Calculated properties

Compound & Symmetry & System & Functional & Remark & Result & observed \\
\hline
orthorhombic AuGaV$_{4}$ & No. 65 & - & MACE-MPA-0 (machine-learned potential) & without LO-TO splitting & highest Γ-point phonon frequency 227 cm^-1 & - \\
Ga3Al2P3As2 & Imm2 & - & B3PW91 & - & theoretical bandgap 2.51 eV & - \\
beta-CuPd & - & at a pressure of 12 GPa & MEAM (force field) & - & atomic volume 12.0 A^3/atom & CuPd (Pm-3m) at ambient pressure: volume = 13.34 Å³/atom (diffraction) \\
monoclinic N$_{6}$Ti$_{2}$Y$_{3}$Zr & No. 12 & - & PET-OMAD-S (machine-learned potential) & - & bulk modulus B$_{0}$ 218 GPa & - \\
InGa5As3Sb3 & P3m1 & +1.6% biaxial strain in the (0001) plane & PBEsol & - & energy difference ΔE with respect to the unstrained lattice 5.118 meV atom⁻¹; half-trace of the in-plane stress tensor (compression negative) 1.849 GPa & - \\
Li2SnSTe2 & P3m1 & - & MVS & - & near-Fermi-level density of states (DOS, window half-width ≈ 0.2 eV) 0.380 states/eV per atom & - \\
Co2NiSn2 & R3m & - & r2SCAN+rVV10 & - & near-Fermi-level density of states (DOS, window half-width ≈ 0.2 eV) 0.662 states/eV per atom & - \\
rhombohedral Al$_{2}$InN$_{5}$Sc$_{2}$ & No. 166 & - & PET-OMAD-S (machine-learned potential) & - & bulk modulus B$_{0}$ 213 GPa & - \\
rhombohedral As$_{2}$Cu$_{4}$Sr & No. 166 & - & r2SCAN & - & atomic volume 16.8 A^3/atom & volume = 17.08 Å³/atom (diffraction) \\
InGa3N4 & Pmm2 & at 4 GPa & r2SCAN & - & maximum first-shell bond length around gallium 1.969 Å; volume change -2.103 % & - \\
orthorhombic Ga$_{5}$P$_{4}$Sb & No. 44 & - & HSE06 & - & ΔH$_{f}$ -0.43 eV per atom & - \\
cubic AsBaK & No. 216 & - & PET-OMat-S (machine-learned potential) & - & atomic volume 40.6 A^3/atom & - \\
tetragonal AgPdY$_{2}$ & No. 123 & - & MACE-MPA-0 (machine-learned potential) & without LO-TO splitting & highest Γ-point phonon frequency 135 cm^-1 & - \\
LuSi2NbO8 & I-4m2 & - & PBEsol & - & low-frequency dielectric constant 13.9 & - \\
orthorhombic ReRh$_{2}$ & No. 63 & at a pressure of 7.5 GPa & PET-OMat-S (machine-learned potential) & - & atomic volume 13.9 A^3/atom & - \\
TaNbCo6Al4 & I4/mmm & - & HSEsol & - & near-Fermi-level density of states (DOS, window half-width ≈ 0.4 eV) 0.334 states/eV per atom & - \\
Ba2N2I & C2/c & on the lattice of Ba2N2Br & PBEsol & without LO-TO splitting & highest Γ-point phonon frequency 1324 cm^-1 & - \\
CdZn2S3 & P3m1 & +2.4% biaxial strain in the (11-20) plane & PBEsol & - & direction-averaged hole mass m$_{h}$ (harmonic mean) 0.388 m0; energy difference ΔE with respect to the unstrained lattice 8.833 meV atom⁻¹; half-trace of the in-plane stress tensor (compression negative) 2.959 GPa & - \\
Mg2Zn3Se3Te2 & R3m & - & HSE06 & - & ΔH$_{f}$ -0.92 eV per atom & - \\
27R-CSi & No. 160 & ε_[1-100] = -3%, uniaxial & GW (G0W0@r2SCAN) & - & theoretical min. direct gap 4.091 eV & unstrained CSi (3C, F-43m): smallest direct gap = 6.0 eV (298 K) \\
hexagonal Sc$_{2}$SeTe & No. 187 & - & r2SCAN & - & ρ(300 K) 51.2 μΩ cm & - \\
half-Heusler GeIrTa & - & (110)-plane biaxial strain: -2% & rSCAN & - & theoretical bandgap 1.01 eV & unstrained GeIrTa (cubic half-Heusler (LiAlSi-type), F-43m): band gap = 1.64 eV (ceramic, 300 K, UV-vis diffuse reflectance) \\
tetragonal Al$_{4}$N$_{5}$Sc & No. 119 & - & PET-OMat-S+D3(BJ) (machine-learned potential) & without LO-TO splitting & highest Γ-point phonon frequency 812 cm^-1 & - \\
α-OsP$_{4}$ & - & - & LDA & without LO-TO splitting & highest Γ-point phonon frequency 526 cm^-1 & - \\